DFT results

## Os1 P4 Si4 (P1, #1)
vdW-DF2 results
formation enthalpy: -0.24 eV atom⁻¹

## MAX-phase Zr2InN, +2% biaxial strain in the (11-20) plane
HSE06 results
volume per atom: 17.8 A^3/atom

## Al1 Ga2 In1 Sb4 (Pmm2, #25)
PET-MAD-S 1.6 (machine-learned potential) results
remark: without LO-TO splitting
top zone-centre optical mode: 320 cm-1

## zinc-blende GaN (F-43m), +4.5% shear strain between [110] and [001]
Tersoff (force field) results
ΔE vs. the undeformed cell: 9.222 meV atom⁻¹
shearing stress: 5.773 GPa

## C6 Hf1 Ta2 V3 (P4/mmm, #123)
PBEsol results
bulk elastic modulus: 307 GPa

## S1 Se1 W1 (P-6m2, #187), +3.6% shear strain between [1-100] and [0001]
rVV10 results
remark: without LO-TO splitting
top zone-centre optical mode: 404 cm-1
measured: S1 Se1 W1 (Janus 2H-type monolayer, P3m1): highest zone-centre phonon 420 cm⁻¹ (monolayer, 298 K, Raman)

## Ge1 Hf1 Li1 Rh1 (F-43m, #216)
r²SCAN results
remark: doubtful: two programs disagree under PBEsol
harmonic mean of the directional hole effective masses: 0.546 m0

## Al1 As1 Ca1 O1 (P6_3mc, #186)
AM05 results
calculated smallest valence-to-conduction band gap at the same k-point: 2.378 eV

## rhodium aluminide (P4/mmm, #123)
PBEsol results
resistivity ρ at 300 K: 4.3 μΩ cm

## Bi1 Br6 Cs1 Sr1 (P312, #149)
CAM-B3LYP results
calculated smallest valence-to-conduction band gap at the same k-point: 7.157 eV

## Sr3Sc2O6 (I4/mmm), +2.4% biaxial strain in the (001) plane, other dimensions held
r2SCAN+rVV10 results
calculated electronic band gap: 3.02 eV

## Ca1 Pd2 Sn1 (P4/mmm, #123)
r²SCAN results
formation enthalpy: -0.66 eV atom⁻¹

## Sc1 Ta1 Y1 (I4mm, #107)
PBEsol results
formation enthalpy: 0.24 eV atom⁻¹

## Ga4 Lu1 Ti2 (I4/mmm, #139)
r²SCAN results
volume per atom: 17.1 A^3/atom

## Ag1 Au1 Hf8 Rh2 (I4/mmm, #139)
HSEsol results
calculated electronic band gap: 0.00 eV

## Ba2 O6 Sb1 Y1 (Fm-3m, #225), on the lattice of Ba2ScSbO6
r²SCAN results
remark: without LO-TO splitting
top zone-centre optical mode: 856 cm-1

## Al3 Co1 Pt2 (P4/mmm, #123), +0.75% uniaxial strain along [110]
AM05 results
density of states within about 0.2 eV of the Fermi energy: 0.574 states/eV per atom

## Al1 Ga1 Ge1 O4 (Cc, #9)
PBEsol results
longitudinal wave speed c_L in a polycrystal: 4.588 km/s
aggregate shear-wave velocity V_S: 2.591 km/s
Debye temperature Θ_D from the average sound velocity: 354.8 K

## Ge1 La2 Mg1 O6 (R-3, #148), +3% uniaxial strain along [11-20]
MS-PBEl results
volume per atom: 12.1 A^3/atom

## Ge4 P4 Ru1 (P1, #1)
HSE06 results
softest optical mode frequency at q = 0 (negative if unstable): 140.3 cm-1

## Al1 Cu4 Zn1 (C2/m, #12), -0.75% biaxial strain in the (100) plane
BEEF-vdW results
volume per atom: 12.9 A^3/atom

## Cu2 Mg3 Rh1 (P4/mmm, #123)
r²SCAN results
formation enthalpy: -0.22 eV atom⁻¹

## Al1 In2 Lu1 (P4/mmm, #123)
r²SCAN results
ρλ along the c-axis: 12.72 10⁻¹⁶ Ω m²

## Cu2 In1 Ni1 (P4/mmm, #123)
PBEsol results
volume per atom: 13.2 A^3/atom

## In1 Sn1 Te3 (P-31m, #162)
LDA results
remark: without LO-TO splitting
top zone-centre optical mode: 204 cm-1

## Hf1 S4 Te1 (C2/m, #12)
r2SCAN+D3(BJ) results
unit cell dimension a: 13.34 angstrom
b-axis length: 3.698 angstrom
cell parameter along the c axis: 6.537 angstrom
density: 5.099 g/cm³
⟨d_NN⟩: 2.570 angstrom
mean nearest-neighbour (NN) distance of sulfur for a coordination number of 3: 2.599 angstrom

## Ga2 Hf1 Sb2 Ti1 (Imma, #74)
PET-OMat-S (machine-learned potential) results
formation enthalpy: -0.31 eV atom⁻¹

## Fe1 Ga1 Mn1 Ni1 (F-43m, #216), at 10 GPa
LDA results
volume per atom: 10.6 A^3/atom

## Se4 Sn3 Te2 (P-3m1, #164), +1.6% uniaxial strain along [11-20]
LDA results
remark: doubtful: it relaxed to a cell whose proportions differ from the given one's by over 8%
volume per atom: 26.2 A^3/atom

## In1 Nb1 Ni2 (P4/mmm, #123)
vdW-DF-cx results
volume per atom: 15.0 A^3/atom

## Cd4 Se1 Te4 Zn1 (R3m, #160)
r²SCAN results
formation enthalpy: -0.59 eV atom⁻¹

## F6 Hg1 Na3 (R3, #146)
r²SCAN results
softest optical mode frequency at q = 0 (negative if unstable): 12.22 cm-1